Computed values

rock-salt PbSe [Fm-3m], +2.25% biaxial strain in the (001) plane, other dimensions held by GGA-PBEsol → conduction-band effective mass 0.12 mₑ [observed: unstrained PbSe (Fm-3m): electron mass = 0.3 m_e (average weighted mass)]
BAlN2 [#156] by GGA-PBEsol → hole effective mass (harmonic mean over directions) 0.836 mₑ, Voigt–Reuss–Hill shear modulus 143.8 GPa, Hill Young's modulus EH 362.5 GPa, C11 438.6 GPa, C12 160.3 GPa
ceria (CeO2) [Fm-3m], -1% biaxial strain in the (001) plane by r²SCAN → atomic volume 13.2 Å3/atom [observed: unstrained CeO2 (Fm-3m): volume = 13.18 Å³/atom (298 K, diffraction)]
wurtzite CdS, under biaxial strain of +0.5% in the (0001) plane by GGA-PBEsol → lowest optical phonon frequency at Γ (imaginary shown as negative) 44.89 cm^-1, κl,avg (300 K) 14.24 W/m·K, in-plane (⊥ c) lattice thermal conductivity at 300 K 14.18 W/m·K, c-axis lattice thermal conductivity at 300 K 14.36 W/m·K, κl,avg (300 K, no isotope scattering) 14.98 W/m·K [observed: unstrained CdS (P63mc): thermal conductivity = 15.9 W/(m K) (287 K), thermal conductivity = 20 W/(m K) (along c, 300 K); unstrained CdS (greenockite, P63mc): thermal conductivity = 14 W/(m K) (in the basal plane)]
InBP2 [#115] by GGA-PBEsol → C44 69.95 GPa, Poisson's ratio νH in the Hill approximation 0.267, hardness (Vickers, empirical estimate) 8.411 GPa, longitudinal sound speed in the polycrystalline material 6.276 km s⁻¹, transverse elastic wave velocity in the polycrystal 3.541 km s⁻¹, Debye temperature derived from elastic moduli 451.4 K
L12 ScGa3 [#221] by GGA-PBEsol → Poisson's ratio νH in the Hill approximation 0.275, longitudinal sound speed in the polycrystalline material 4.726 km s⁻¹, transverse elastic wave velocity in the polycrystal 2.633 km s⁻¹, Debye temperature derived from elastic moduli 342.1 K
ScCuS2 [#156] by PET-MAD-S 1.6 (machine-learned potential) → formation energy from the elements -1.53 eV atom⁻¹
calcite-type LuBO3 by GGA-PBEsol → bulk modulus 155 GPa